DFT results

Ga3Sc2Sb5 in Imm2, orthorhombic / PET-MAD-S 1.6 (machine-learned potential) / formation energy per atom -0.31 eV atom⁻¹
Zr3Ti4N7 in C2/m, monoclinic, under uniaxial strain of +0.8% in the [001] direction / PBEsol / atomic volume 10.5 A^3/atom
Li4CuAsF3 in P6/mmm, hexagonal, applied [0001]–[11-20] shear of +3.6% / PBEsol+D3 / calculated bandgap 0.00 eV
B3NPAs in P3m1, trigonal / PBE / stiffness matrix element C44 121.0 GPa / ν_VRH 0.288 / empirically estimated Vickers hardness 12.63 GPa / polycrystalline P-wave velocity 8.409 km s⁻¹ / polycrystalline transverse sound velocity 4.592 km s⁻¹ / elastic-constant Debye temperature T_D 693.5 K
Ga5ScN6 in P3m1, trigonal / r²SCAN / electron effective mass 0.20 m_e
TaVSe5 in Pm, monoclinic / PBE / atomic volume 26.9 A^3/atom
GeSi4C4Sn in R3m, rhombohedral / PBE / formation energy per atom 0.29 eV atom⁻¹
AgAl3 in P4/mmm, tetragonal / PBE / lowest zone-centre optic mode frequency (negative when imaginary) 68.82 cm⁻¹
Pb2HfTiO6 in Imm2, orthorhombic / PBEsol (remark: doubtful) / minimum distance from Pb to any other atom 2.405 Å
BaSrIn2O5 in Cc, monoclinic, under uniaxial strain of +0.5% in the [100] direction / PBE / strain energy E_s 0.112 meV per atom / stress along the uniaxial loading direction (positive for tension) 0.418 GPa
CdZnSSe in P3m1, trigonal, pressurized to 2 GPa / MACE-MPA-0+D3(BJ) (machine-learned potential) / atomic volume 23.0 A^3/atom
ScMo2Cr in P2/m, monoclinic / PBEsol / D_calc 7.892 g/cm3 / average nearest-neighbour interatomic distance 2.646 Å / cell parameter a 2.745 Å / b 4.311 Å / c-axis lattice parameter 5.215 Å / lattice angle β of the conventional cell 99.93 °
Ni2AgSn in Fm-3m / PET-OMat-S (machine-learned potential) / lowest zone-centre optic mode frequency (negative when imaginary) 139.0 cm⁻¹
Al2GaN3 in P3m1, trigonal / PBEsol / lowest zone-centre optic mode frequency (negative when imaginary) 90.87 cm⁻¹ / average electronic part of the relative permittivity 4.965 / directionally averaged long-wavelength refractive index 2.228 / signed birefringence (n_ε − n_ω) 0.042; vs measured: Al2GaN3 (alloy, P63mc): refractive index = 2.174 (film, in the basal plane, prism coupling at 632.8 nm)
indium orthotantalate (InTaO4) in Cmmm, orthorhombic / PW91 (remark: doubtful: it includes the strain energy of another functional's geometry) / formation energy per atom -2.33 eV atom⁻¹
3C-carborundum, under uniaxial strain of +1.5% in the [110] direction / Vashishta (force field) (remark: without LO-TO splitting) / top zone-centre optical mode 889 cm⁻¹; vs measured: unstrained SiC (3C (zinc blende), F-43m): highest zone-centre phonon = 797.5 cm⁻¹ (292 K, FTIR reflectance)
Sr2Ca2Bi2O in Imm2, orthorhombic / SevenNet-0 (machine-learned potential) / bulk modulus K 28 GPa
Ga4PAs3 in Pmm2, orthorhombic / GW (G0W0 from PBE) / calculated minimum direct energy gap 1.216 eV; vs measured: Ga4PAs3 (alloy, F-43m): band gap = 1.72 eV (film, photoluminescence)
β-trigermanium tetranitride in P6_3/m, hexagonal, uniaxially strained by +1.5% along [1-100], zero transverse strain / PBEsol / average nearest-neighbour interatomic distance 1.844 Å / shortest Ge–neighbor distance in the first coordination shell 1.843 Å / longest Ge bond length in the first coordination shell 1.862 Å
Ta5Mo3 in R32, rhombohedral / PBEsol+SOC / calculated bandgap 0.00 eV
KGe3VO9 in P-6c2, hexagonal / r²SCAN / magnetic moment per atom 0.00 Bohr magnetons per atom
BaSnO2S in P4/mmm, tetragonal / PBEsol / D_calc 5.995 g/cm3 / average nearest-neighbour interatomic distance 2.362 Å / cell parameter a 4.225 Å / c-axis lattice parameter 4.967 Å / ⟨d_NN⟩ (Sn site, 4-fold coordination) 2.112 Å
lonsdaleite-type elemental tin / PBEsol / VRH shear modulus G 22.89 GPa / isotropic Young's modulus in the Voigt–Reuss–Hill (VRH) scheme 58.19 GPa / stiffness matrix element C11 75.96 GPa / stiffness matrix element C12 29.34 GPa / stiffness matrix element C13 20.63 GPa / stiffness matrix element C33 88.16 GPa; vs measured: Sn (I41/amd): shear modulus = 19 GPa (single crystal), Young's modulus = 49.9 GPa (cast)
moly disulfide (MoS2), nanosheet, uniaxially strained in-plane by +1.6%, normal to a shortest lattice vector, remaining dimensions unchanged / PET-OMAD-S (machine-learned potential) / strain energy E_s 2.523 meV per atom / in-plane uniaxial stress (+ tensile, − compressive) 1.885 N/m